Simulation summary

Crystal  Symmetry  System  lab value  Functional  Result
GeSi2  C2/c  biaxial ε∥ = -3.6%, (001) plane  -  Tersoff (force field)  V/N 19.8 Å3/atom
Bi2Se2Te  -  two-dimensional structure  -  HSE06  EA 4.54 eV
t-zirconium dioxide  -  uniaxial [110] strain of +3%  ZrO2 (tetragonal, P42/nmc): smallest direct gap 5.87 eV (film, nanostructure, 5 nm layers in Al2O3 nanolaminate, Al2O3 absorption subtracted, optical transmission and reflection)  PBEsol  calculated direct band gap 3.819 eV
half-Heusler SnAuSc  F-43m  -  volume 22.04 Å³/atom (diffraction)  r2SCAN  V/N 22.5 Å3/atom
TaRhS4  -  sheet  -  rSCAN  EA 5.53 eV
PbCuZr  P63/mmc  +2.4% equibiaxial strain in (0001), other strain components zero  -  PW91  density of states within about 0.2 eV of the Fermi energy 0.434 states/eV per atom; E_strain 16.07 meV atom⁻¹; mean biaxial stress (tension positive) 4.798 GPa
InGaN2  P3m1  -  -  PBE  a 3.393 Å; unit cell dimension c 5.554 Å; crystallographic density Dx 6.375 g/cm3; average nearest-neighbour interatomic distance 2.016 Å; minimum first-shell coordination distance d_min of In 2.122 Å; distance from indium to the furthest atom in its first coordination sphere 2.193 Å
Ni2PdFe2Mn  Cm  biaxial ε∥ = +2.4%, (001) plane  -  SevenNet-l3i5 (machine-learned potential)  E_strain 8.180 meV atom⁻¹; mean biaxial stress (tension positive) 4.061 GPa